Simulation summary

| formula | symmetry | system | experiment | functional | remark | maximum zone-center phonon frequency (no LO-TO splitting) [cm-1] |
|---|---|---|---|---|---|---|
| GeSn8C | Imm2 | - | - | MACE-MPA-0 (machine-learned potential) | without LO-TO splitting | 364 |
| 1T-HfSe2 | #164 | [11-20] axis strained uniaxially by -1% | - | DFT-LDA | without LO-TO splitting | 221 |
| cubic Ba2MgTeO6 | #225 | - | highest zone-centre phonon 724 cm⁻¹ (powder, Raman) | SevenNet-l3i5 (machine-learned potential) | without LO-TO splitting | 682 |
| trigonal InBNP | #156 | - | - | PBE+D3(BJ) | without LO-TO splitting | 793 |
| HfMoC2 | P4/mmm | - | - | GGA-PBEsol | without LO-TO splitting | 686 |
| tetragonal PtS | - | - | - | r²SCAN | without LO-TO splitting | 473 |
| rhombohedral Cs2O | #166 | - | - | GGA-PBE | without LO-TO splitting | 272 |
| tetragonal Li3PTe4 | #121 | - | - | PET-OMAD-S (machine-learned potential) | doubtful: it relaxed to a cell whose proportions differ from the given one's by over 8%; without LO-TO splitting | 403 |
| CaPbRu2O6 | I-42m | - | - | SevenNet-l3i5 (machine-learned potential) | without LO-TO splitting | 564 |
| trigonal MgSiN2 | #156 | under 12 GPa pressure | MgSiN2 (wurtzite-derived orthorhombic, Pna21) at ambient pressure: highest zone-centre phonon 1026 cm⁻¹ (powder, Raman) | PW91 | without LO-TO splitting | 1074 |
| tetragonal MoWO6 | #99 | - | - | PET-OMAD-S (machine-learned potential) | without LO-TO splitting | 997 |
| trigonal NbTaN2 | #156 | - | - | PET-OMat-S (machine-learned potential) | without LO-TO splitting | 664 |